Computed values

Na substituting for Ca in CaGe3S4 (Pm) (1 in 4) was studied in HSE06, where its theoretical widest gap in the density of states around EF equals 0.932 eV and its theoretical gap between the highest occupied and lowest unoccupied levels equals 0.000 eV.
Within DD-r2SCANH, orthorhombic C₂SiTi (Pmc2₁) is found to have a theoretical widest gap in the density of states around EF of 1.253 eV and a theoretical gap between the highest occupied and lowest unoccupied levels of 1.253 eV.
Ti incorporated on the vanadium sublattice in monoclinic N₃Sr₂V (C2/c) (1 in 4) was studied in HSE06, where its theoretical widest gap in the density of states around EF equals 2.017 eV, its theoretical gap between the highest occupied and lowest unoccupied levels equals 0.000 eV, its M_tot per cell equals 1 μB and its largest single-site spin moment (m_max) equals 0.187 μB.
In the lab, ZnSnSb2 (I-42d) shows a band gap of 0.4 eV. Within M08-SO, chalcopyrite-type zinc tin antimonide is found to have a theoretical widest gap in the density of states around EF of 2.011 eV and a theoretical gap between the highest occupied and lowest unoccupied levels of 2.011 eV.
Cd incorporated on the Zn sublattice in ilmenite-type zinc metagermanate (R3̄) (1 in 8) was studied in HSE06, where its theoretical widest gap in the density of states around EF equals 4.183 eV and its theoretical gap between the highest occupied and lowest unoccupied levels equals 4.183 eV.
HgZn3S3Te (P3m1) was studied in HSE12s, where its theoretical widest gap in the density of states around EF equals 0.781 eV and its theoretical gap between the highest occupied and lowest unoccupied levels equals 0.781 eV.
monoclinic AgGaSe₄Zn₂ (Pm) was studied in HSE06, where its theoretical widest gap in the density of states around EF equals 0.547 eV and its theoretical gap between the highest occupied and lowest unoccupied levels equals 0.547 eV.
Within HSE06, BaNiO3 (P63mc) is found to have a theoretical widest gap in the density of states around EF of 3.110 eV and a theoretical gap between the highest occupied and lowest unoccupied levels of 3.110 eV.
Within HSE06, an ultrathin sheet of As₂SeTe₂ is found to have a theoretical widest gap in the density of states around EF of 1.218 eV and a theoretical gap between the highest occupied and lowest unoccupied levels of 1.218 eV.
cubic Br₆Fr₂InNa (Fm3̄m) was studied in HSE06, where its theoretical widest gap in the density of states around EF equals 3.059 eV and its theoretical gap between the highest occupied and lowest unoccupied levels equals 3.059 eV.
Within r2SCAN+rVV10, Hg substituting for Ag in AgAlSiSe4 (I-4) (1 in 5) is found to have a theoretical widest gap in the density of states around EF of 1.480 eV and a theoretical gap between the highest occupied and lowest unoccupied levels of 0.000 eV.
Within PBE0, N substituting for O in SrHOBr (P63mc) (1 in 8) (remark: doubtful: the cells may be in different spin or electronic states, so their differences needn't come from the stated change) is found to have a theoretical widest gap in the density of states around EF of 3.850 eV and a theoretical gap between the highest occupied and lowest unoccupied levels of 0.000 eV.